## Hf3O (P6322), F substituting for O, 1 in 6
hybrid DFT (HSE06) results
substitution energy: 2.2 eV

## Li4SSe (P4/mmm), (101) surface, 16.7 Å film
DFT (r2SCAN) results
E_surf: 0.4 J m⁻²

## Na2B2Se7 (P-1, No. 2), neutral O interstitial, 44-atom simulation cell, with respect to the elemental phases
r2SCAN+rVV10 results
remark: doubtful: it includes the strain energy of another functional's geometry
defect formation enthalpy ΔHf: -1.5 eV

## Ca4Ag3Ge (R-3m, No. 166), Bi-on-Ge substitution, 1 out of 4
DFT (PBEsol) results
density of states within about 0.4 eV of the Fermi energy: 0.460 states/eV per atom

## TaMo6(100) slab (I4/mmm, No. 139), d_slab = 4.7 Å
hybrid DFT (HSE06) results
computed band gap Eg: 0.0 eV

## Ni3Ag3Sn2 (R-3m), (11-20) surface, 4.3 Å film
hybrid DFT (HSE06) results
work function φ: 4.2 eV

## Ni6AlTe2 (Cm, No. 8)
DFT (LDA) results
density of states within about 0.4 eV of the Fermi energy: 0.777 states/eV per atom

## Re2SeTe3 (P-1, No. 2), neutral vacancy on the Se sublattice, simulation box of 36 atoms
r2SCAN+rVV10 results
avg. 1NN radial relaxation around the defect (+ outward, − inward): -0.031 angstrom
maximum displacement of a host atom from its unrelaxed position: 0.137 angstrom

## Sr3PdGa3 (P-1, No. 2), neutral vacancy on the Pd sublattice, simulation box of 28 atoms
DFT (r2SCAN) results
density of states within about 0.4 eV of the Fermi energy: 0.660 states/eV per atom

## BaPtIrGe2 (I-4m2, No. 119), neutral vacancy on the Ge sublattice, 25-atom simulation cell, with respect to the elemental phases
DFT (PBEsol) results
defect formation enthalpy ΔHf: 1.8 eV

## Ba2Cd2As3 (C2/m, No. 12)
DFT (r2SCAN) results
unit-cell parameter a: 17.33 angstrom
length of lattice vector b: 4.585 angstrom
lattice parameter c: 12.82 angstrom
experiment: a = 17.188, b = 4.547, c = 12.725 Å (170 K, X-ray diffraction, on the paper's own axes)

## ZrSn2S2Se4 (Cm), sheet, 2 layers
rVV10 results
cleavage energy Ecl: 0.4 J m⁻²

## SrPt2GaAl(100) slab (I-4m2, No. 119), d_slab = 6.3 Å
WC results
density of states within about 0.2 eV of the Fermi energy: 0.433 states/eV per atom

## Sn3Te(110) slab (P4/mmm, No. 123), d_slab = 6.1 Å
DFT (LDA) results
computed band gap Eg: 0.0 eV

## Lu2TiO5(001) slab (Cmcm, No. 63), d_slab = 15.4 Å
DFT (PBEsol) results
CBM depth below vacuum: 1.3 eV

## SnGe2(001) slab (Imma, No. 74), 6.0 Å thick hydrogen-passivated film
DFT (r2SCAN) results
ionization energy: 4.6 eV

## YB4(101) slab (P4/mbm, No. 127), d_slab = 5.2 Å
TM results
remark: doubtful: it includes the strain energy of another functional's geometry
E_surf: 2.6 J m⁻²

## Bi3Se3O(0001) slab (P63/m, No. 176), d_slab = 6.0 Å
SevenNet-0 (machine-learned potential) results
E_surf: 0.0 J m⁻²

## Mo4SSe6Te (P3m1)
r2SCAN+D3(BJ) results
unit-cell parameter a: 3.311 angstrom
lattice parameter c: 26.16 angstrom

## HfVO4 (P21/c)
CHGNet 0.3.0 (machine-learned potential) results
K0: 195 GPa

## CeNiAl4 (Cmcm, No. 63)
hybrid DFT (HSE06) results
mean atomic volume: 17 A^3/atom
experiment: volume 18.17 Å³/atom (diffraction)

## Gd6AsO8 (P3, No. 143), intermediate pair
PET-OMat-S (machine-learned potential) results
remark: doubtful: the cells may differ in a second way, such as a distortion that only some of them made, so their differences needn't come from the stated change
defect–defect interaction energy (negative if attractive): -2.917 eV

## EuFe2P2 (I4/mmm), (101) surface, 3.5 Å film
DFT (PBEsol) results
work function φ: 4.6 eV

## LaYPt2(010) slab (Amm2, No. 38), d_slab = 5.7 Å
PET-OMAD-S (machine-learned potential) results
E_surf: 1.3 J m⁻²